DFT results

B11 TiAu (P4/nmm) by HSE06 -> volume 16.7 A^3/atom; vs experiment: TiAu (Pm-3m): volume 17.23 Å³/atom (diffraction)
K4GaI5 (I4, tetragonal) by PBEsol -> volume 41.2 A^3/atom
Zr2PtSe3STe2 (Cm) by rVV10 -> volume 26.0 A^3/atom
Ba2CaH6 (Fm-3m, cubic) by r2SCAN -> volume 17.1 A^3/atom
MgTe (R-3m) by r²SCAN+D4 -> volume 33.4 A^3/atom; vs experiment: MgTe (P63mc): volume 32.42 Å³/atom (diffraction)
Ba4As2HBr (R-3m, rhombohedral), -1.5% (0001) biaxial strain by HSE06 -> volume 35.4 A^3/atom
ordered Mg0.5Cd0.5S0.5Se0.5 (P3m1, trigonal), -1.5% (0001) biaxial strain by PBEsol -> volume 24.9 A^3/atom
Ga5Al2SbAs6 (R3m, rhombohedral), +2% uniaxial strain parallel to [11-20] by r2SCAN -> volume 23.9 A^3/atom
MoNb2N3 (P6_3/mmc, hexagonal) by SCAN -> volume 10.6 A^3/atom
Ba2SrLu4O9 (R3) by r2SCAN -> volume 15.8 A^3/atom
ScInSe2 (P6_3/mmc, hexagonal), -2% (0001) biaxial strain by HSE06 -> volume 24.7 A^3/atom
HfZrCO (R3m, rhombohedral) by vdW-DF-cx -> volume 12.4 A^3/atom
BaSrAgBi (F-43m), at 6 GPa by r2SCAN -> volume 30.3 A^3/atom
Mo2SnC (P-6m2, hexagonal) by PBEsol -> volume 14.2 A^3/atom
Cd2Hg2SeS2Te (Pm) by r2SCAN -> volume 28.8 A^3/atom
Ag5F4Br (I4/m, tetragonal) by LDA -> volume 15.0 A^3/atom
Sc3Li2Zn (P4/mmm) by LDA -> volume 18.8 A^3/atom
NaLi2Sb (Amm2, orthorhombic) by LDA -> volume 28.3 A^3/atom
KTaF6 (R-3) by rev-vdW-DF2 -> volume 23.5 A^3/atom
CaMgS2 (P4/mmm, tetragonal), +3.6% (001) biaxial strain by r2SCAN -> volume 21.8 A^3/atom
CsNO3 (Pmmn, orthorhombic), +2% (100) biaxial strain by PBEsol -> volume 17.7 A^3/atom; vs experiment: unstrained CsNO3 (P31): volume 18.00 Å³/atom (diffraction)
YbPt2Si2 (I4/mmm, tetragonal) by MACE-MPA-0 (machine-learned potential) -> volume 17.2 A^3/atom
SrRu2SiP (I4mm) by r2SCAN -> volume 18.0 A^3/atom
YInF4 (C2/c, monoclinic) by PBEsol -> volume 18.6 A^3/atom